Relaxed structures from a DFT study of In on Sr's site in SrTiO3 (Pm-3m)

They can include metastable forms and reference structures, such as a clean host or a free molecule. Learned potentials proposed many of the starting structures, and made any amorphous part.

A periodic cell (InO36Sr11Ti12, charge +1), relaxed in r2SCAN with forces of up to 0.21 eV/Å left:
60
Lattice="3.9067 7.8133 3.9067 3.9067 3.9067 -7.8133 -3.9067 7.8133 -3.9067" pbc="T T T"
Ti 1.906 9.81 -9.809
Ti 1.904 13.656 -9.799
O 1.862 11.726 -9.63
Sr -0.023 11.718 -7.867
O 2.083 5.938 -7.814
Sr 0.004 7.837 -7.836
O 1.914 9.685 -7.785
Sr 3.891 11.733 -7.825
O 2.047 13.776 -7.787
Sr 3.874 15.662 -7.838
O 2.385 3.903 -6.201
Ti 1.939 5.9 -5.86
O -1.66 7.829 -5.949
O 3.926 9.597 -5.934
Ti -1.951 9.734 -5.862
Ti 5.789 9.724 -5.88
Ti 1.917 9.788 -5.897
O 2.126 11.733 -5.904
O 0.017 13.527 -5.943
Ti 1.9 13.675 -5.893
Ti 5.77 13.743 -5.909
O 3.953 17.371 -5.889
O 3.954 6.091 -5.758
O 1.804 7.795 -5.772
O 0.02 9.935 -5.797
O 3.911 13.857 -5.766
O 1.802 15.655 -5.757
O 5.672 11.729 -5.693
In 7.325 11.834 -4.175
O 1.978 2.104 -3.897
O 1.907 5.693 -3.928
O -1.767 5.922 -3.865
Sr -0.022 7.832 -3.883
Sr 3.874 7.823 -3.891
O 5.769 9.629 -3.901
O -1.995 9.653 -3.877
O 2.033 9.844 -3.898
Sr -0.01 11.703 -3.944
Sr 3.832 11.731 -3.907
O 1.817 13.625 -3.852
O -1.74 3.891 -2.001
O 2.126 7.822 -2.024
O 0.036 9.634 -1.981
Ti 1.915 9.778 -1.987
Ti 5.834 9.75 -1.984
O -1.709 11.753 -2.031
O 3.952 13.469 -2.027
Ti 1.92 5.841 -1.949
O 3.946 10.006 -1.897
O 1.762 11.769 -1.87
Ti 1.953 13.717 -1.938
O 1.807 3.89 -1.825
O 0.053 6.005 -1.836
O 0.03 14.099 -1.608
Sr -0.023 3.9 -0.023
O 2.116 5.96 0.036
Sr 3.892 7.823 -0.01
O 1.947 9.693 0.026
Sr 3.867 11.744 0.002
O 3.929 9.433 2.049
